First-principles data

| Crystal | Symmetry | Case | observed | Theory | ΔEf [eV atom⁻¹] |
|---|---|---|---|---|---|
| NiPtS2 | P1 | - | - | r2SCAN+rVV10 | -0.48 |
| antiperovskite MgCo3C | Pm-3m | - | - | r2SCAN | 0.05 |
| Zr2FeNi | Pmma | - | - | r2SCAN | -0.21 |
| Th2TcMn3 | R-3m | - | - | r2SCAN | -0.07 |
| Ba2Ag2WTe5 | P-1 | - | - | r2SCAN | -0.84 |
| MgNiO(BO3) | P2_1/c | - | - | r2SCAN+U | -2.22 |
| MnP-type platinum monogermanide | Pnma | - | formation enthalpy = -90.79 kJ/mol (direct synthesis calorimetry) | r2SCAN | -0.47 |
| Co4NiPt3 | I4/mmm | - | - | r2SCAN | -0.10 |
| LuCuGe | P6_3mc | no spin | - | r2SCAN+rVV10 | -0.73 |
| SrMoC | P-3m1 | - | - | r2SCAN | 0.39 |
| Mg2CrBi | Pmma | - | - | r2SCAN+rVV10 | -0.11 |
| NiCm2HfAs2F4 | P3m1 | - | - | HSE06 | -2.67 |
| petzite Ag3AuTe2 | - | - | - | r2SCAN+rVV10 | -0.08 |
| Ti2Pt3Ag | P4/mmm | - | - | r2SCAN | -0.79 |
| HfCrAs | Pnma | - | - | r2SCAN | -0.69 |
| GaHf2O4 | R-3m | - | - | r2SCAN | -2.88 |